Simulation summary

* CsGaTeS in Cc: DFT-r2SCAN bulk elastic modulus 13 GPa
* Mn₃V₂O₈ in Cmce, #64: r2SCAN+U (remark: the magnetic order is undecided) site magnetic moment (max.) 4.16 μ_B, magnetic polarization J 0.38 T, FM stabilisation energy against the most favourable competing order -18 meV per magnetic atom [observed: ordered moment 4 μB (for Mn, 3.04 K, neutron powder diffraction)]
* Hf₂SnO₅ in P2₁/c, #14: DFT-r2SCAN theoretical band-gap energy 2.84 eV
* Bi₂In₁₃Se₂₁ in R3̄, #148: r2SCAN+rVV10 average surface energy of the equilibrium crystal shape 0.23 J/m2, Wulff area ratio A_{hkl}/A_total for the dominant form 63 %, equilibrium crystal shape (ECS) flatness 3.85, elongation of the equilibrium crystal shape 1, formation energy E_f of 5 nm NPs -0.536 eV atom⁻¹
* (210)-oriented HfZn surface in Pm3̄m, #221: DFT-PBEsol workfunction 4.11 eV
* Ba4Y2Cu7O14 in Cmmm: DFT-r2SCAN mass density 6.13 g/cm3, energy relative to competing phases -1 meV per atom, E_coh per atom 5.09 eV atom⁻¹, DOS at the Fermi level 0.15 per eV per atom
* Ta₅Te₄ in I4/m, #87: DFT-PBEsol mass density 12.42 g/cm3, energy relative to competing phases 98 meV per atom, DOS at the Fermi level 0.50 per eV per atom
* Zr₂₆N₂₇ in Fm3̄m, #225, compare: mixture: BEEF-vdW against the same mixture relaxed again E(compound) − E(competing-phase mixture) in BEEF-vdW 2 meV per atom